Calculated properties

Compound; Space group; Case; Theory; Remark; Result; experimental value
Fe2LaSrO6; #155; -; PBEsol; -; "cell parameter a 5.388 Å; c 13.14 Å; ρ 6.550 g/cm3; mean distance to the closest neighbouring atom 2.037 Å"; -
LaAlO3; I4/mcm; +3% uniaxial strain along [001]; PET-MAD-S 1.6 (machine-learned potential); -; frequency of the lowest Γ-point optical mode (negative values denote imaginary frequencies) 48.81 cm⁻¹; -
ordered Ge0.75Si0.25O2; #148; (0001) plane strained biaxially by +2.4%; GW (G0W0@PBEsol); -; theoretical E_g 2.63 eV; -
In2Ti4CO; #164; -; MACE-MPA-0 (machine-learned potential); -; frequency of the lowest Γ-point optical mode (negative values denote imaginary frequencies) 60.14 cm⁻¹; -
strontium zirconate (SrZrO3); #74; -; LDA; -; theoretical E_g 3.55 eV; -
GeC; P3m1; -1.5% biaxial strain in the (0001) plane; GFN1-xTB (tight binding); without LO-TO splitting; top zone-centre optical mode 689 cm⁻¹; -
ordered W0.5Mo0.5O3; #103; uniaxially strained by +0.75% along [001]; PBEsol; doubtful; m_e* 0.24 m0; -
CdZn3Te4; P3m1; -; PBEsol; -; "cell parameter a 4.348 Å; c 14.39 Å; ρ 5.771 g/cm3; mean distance to the closest neighbouring atom 2.651 Å; min. Zn–1NN distance 2.626 Å; largest Zn–ligand distance in the first coordination shell 2.653 Å"; -
TiPbO2S; #123; -; PET-MAD-S 1.6 (machine-learned potential); -; cell volume per atom 15.3 Å³/atom; -
NbN; Fm-3m; -; MACE-MPA-0 (machine-learned potential); -; compression modulus 335 GPa; bulk modulus = 292 GPa (single crystal, from measured single-crystal elastic constants)
ordered In0.5Al0.5N; #156; -; PET-OMAD-S (machine-learned potential); without LO-TO splitting; top zone-centre optical mode 702 cm⁻¹; -
Au; Fm-3m; -; PBE; -; "DOS within ~0.2 eV of E_F 0.292 states/eV per atom; average electron speed at the Fermi level 13.29 10⁵ m/s; shear modulus (VRH average) 19.84 GPa; E_VRH 56.84 GPa; C11 155.7 GPa; C12 132.8 GPa"; shear modulus = 27 GPa (approximate value), Young's modulus = 78 GPa (293 K), C11 = 186 GPa (fcc), C12 = 157 GPa (fcc, single crystal, 298 K)
ordered GaTe0.25Se0.75; #10; +4.5% biaxial strain in (001), no Poisson relaxation; r²SCAN+D3(BJ); -; "energy relative to the unstrained structure 34.72 meV per atom; average in-plane stress (tensile positive) 4.375 GPa"; -
ordered In0.5Ga0.5Se; #160; -; PBE+D3(BJ); -; compression modulus 29 GPa; -
MoNi; R-3m; -; PW91; -; formation energy from the elements 0.18 eV/atom; -
SrMg2Sb2; P-3m1; -; PET-OMat-S (machine-learned potential); -; cell volume per atom 30.8 Å³/atom; volume = 29.96 Å³/atom (diffraction)
ordered Ga0.5Al0.5As; #156; -; GFN1-xTB (tight binding); -; compression modulus 61 GPa; -
CuTe2Cl; -; 2D sheet; HSE06; -; theoretical minimum direct band gap 2.122 eV; -
CsSb2Se4; #2; (001) plane strained biaxially by +3%; HSEsol; doubtful: the step to a band edge, which was taken from another method's bands, may not hold here; theoretical E_g 1.50 eV; -
AgCsO; #139; I-4m2 before relaxation; MACE-MPA-0 (machine-learned potential); -; cell volume per atom 28.2 Å³/atom; volume = 26.96 Å³/atom (diffraction)
PbSrZr2O6; Amm2; on the lattice of BaSrZr2O6; PBEsol; doubtful; orientationally averaged effective hole mass (harmonic average) 1.832 m0; -
InAu3O2; Pmma; -; WC; -; DOS within ~0.4 eV of E_F 0.201 states/eV per atom; -
HfSi3C4; P3m1; at 5 GPa; HSE06@PBE; -; theoretical minimum direct band gap 2.113 eV; -
CdZnTe2; P3m1; -; Stillinger-Weber (force field); without LO-TO splitting; top zone-centre optical mode 265 cm⁻¹; -